{"compound": "MnSbS2Cl", "space_group": "Pnma, No. 62", "system": "(010) slab, 7.5 Å film", "method": "r2SCAN meta-GGA", "remark": "not the ground state", "mean NN distance [Å]": 2.408, "slab thickness between the outermost nuclei [Å]": 6.187, "min. internuclear distance [Å]": 2.351}
{"compound": "FePt5", "space_group": "P-62m, No. 189", "method": "PBEsol+DMFT", "highest long-lived on-site d-electron moment in the paramagnetic (PM) phase [μ_B]": 2.973, "largest instantaneous d-shell moment m_inst [μ_B]": 3.100}
{"compound": "Co11Pd3Ni2", "space_group": "Pm, No. 6", "system": "neutral Ni vacancy (V_Ni) (next to 10 Co, 1 Ni and 1 Pd), 32-atom cell", "method": "DFT (PBEsol)", "D(E) averaged from about 0.4 eV below to about 0.4 eV above EF [states/eV per atom]": 1.001, "DOS spin polarization near EF [%]": -64.30, "total spin magnetic moment of the cell [μ_B]": 41.55, "maximum local spin moment [μ_B]": 1.858}
{"compound": "Na3BrI2", "space_group": "I4/mmm", "system": "(110) surface, 15.7 Å film", "method": "HSE06 hybrid DFT", "surface energy γ [J m-2]": 0.09}
{"compound": "SrPdAs", "space_group": "P63/mmc", "system": "(11-20) surface, 6.4 Å film", "method": "DFT (PBEsol)", "mean NN distance [Å]": 2.664, "slab thickness between the outermost nuclei [Å]": 4.285, "min. internuclear distance [Å]": 2.394}
{"compound": "orthorhombic CaHfO3", "space_group": "Pnma", "system": "S substituting for O (next to 2 Ca and 2 Hf), 1 in 24", "method": "HISS", "theoretical largest spacing between adjacent energy levels near the Fermi level [eV]": 6.014, "theoretical HOMO-LUMO energy gap ΔEHL [eV]": 6.014}
{"compound": "ditantalum boride (Ta2B)", "space_group": "I4/mcm, No. 140", "method": "PET-MAD-S 1.6 (machine-learned potential)", "volume per atom [Å^3/atom]": 13.6, "experimental value": "volume 13.56 Å³/atom (diffraction)"}
{"compound": "FeCo2Ni2", "space_group": "I4mm", "system": "(110) surface, 5.2 Å film", "method": "HSE06 hybrid DFT", "remark": "doubtful: it includes the strain energy of another functional's geometry", "surface energy γ [J m-2]": 1.66}
{"compound": "BSe", "space_group": "R-3m", "system": "sheet, 4 layers", "method": "mTASK", "absorptance of the freestanding film at 589 nm [%]": 0.000, "absorptance of the freestanding film at 193 nm [%]": 36.05}
{"compound": "tetragonal palladium oxide", "method": "HSE03", "theoretical largest spacing between adjacent energy levels near the Fermi level [eV]": 0.605, "theoretical HOMO-LUMO energy gap ΔEHL [eV]": 0.605, "experimental value": "band gap 1.0 eV"}
{"compound": "phosphorus pentabromide (PBr5)", "space_group": "Pbcm, No. 57", "system": "(001) slab, 8.4 Å film", "method": "DFT (PBEsol)", "ionization potential (IP) [eV]": 6.14}
{"compound": "NbW", "system": "(111)-oriented slab, about 7 Å thick, with Ta for the outermost Nb", "method": "PBEsol+DMFT", "theoretical Eg [eV]": 0.00}
{"compound": "Ti2Pt9Ge", "space_group": "P4/mmm, No. 123", "system": "neutral Pt vacancy (V_Pt) (site 1 of 4), 24-atom cell", "method": "DFT (PBEsol)", "remark": "doubtful: the average over energy may be far from the value at the Fermi level itself, and can even change the other way", "D(E) averaged from about 0.4 eV below to about 0.4 eV above EF [states/eV per atom]": 0.514}
{"compound": "MgCoGa2", "space_group": "P2_1/c, No. 14", "system": "(010) slab, 3.6 Å film", "method": "r2SCAN meta-GGA", "workfunction [eV]": 4.33}
{"compound": "LaHfAu2Ga2", "space_group": "P-6m2, No. 187", "method": "MACE-MPA-0 (machine-learned potential)", "ΔHf [eV/atom]": -0.66}
{"compound": "ordered Si0.5Sn0.5", "space_group": "C2, No. 5", "method": "DFT (PBEsol)", "theoretical HOMO-LUMO energy gap ΔEHL [eV]": 0.150}
{"compound": "Ag13In2", "space_group": "P-1, No. 2", "method": "PET-OMAD-S (machine-learned potential)", "volume per atom [Å^3/atom]": 17.2}
{"compound": "Ta3V3Rh2", "space_group": "R32", "system": "(10-10) surface, 8.0 Å film", "method": "HSE06 hybrid DFT", "remark": "doubtful: it includes the strain energy of another functional's geometry", "surface energy γ [J m-2]": 3.10}
{"compound": "Na2NiH4", "space_group": "I4/mmm", "system": "neutral Na vacancy, 35-atom cell", "method": "r2SCAN+rVV10", "D(E) averaged from about 0.4 eV below to about 0.4 eV above EF [states/eV per atom]": 0.138}
{"compound": "Na4UO5", "space_group": "I4/m, No. 87", "method": "vdW-DF-cx", "theoretical minimum vertical band gap [eV]": 2.307}
{"compound": "Nb5AlSn2", "space_group": "I4/mcm, No. 140", "method": "DFT (PBEsol)", "bulk modulus B [GPa]": 169}
{"compound": "FeCoAl2", "space_group": "Fm-3m, No. 225", "method": "DFT-LDA", "D(E) averaged from about 0.2 eV below to about 0.2 eV above EF [states/eV per atom]": 0.914, "Fermi velocity averaged over the Fermi surface [10⁵ m/s]": 2.882}
{"compound": "NbSiSb", "space_group": "P4/nmm", "system": "(100) surface, 5.4 Å film", "method": "HSE06 hybrid DFT", "theoretical Eg [eV]": 0.00}
{"compound": "Ti2MoAl3", "space_group": "Cmmm", "system": "(100) surface, 8.1 Å film", "method": "DFT (PBEsol)", "theoretical Eg [eV]": 0.00}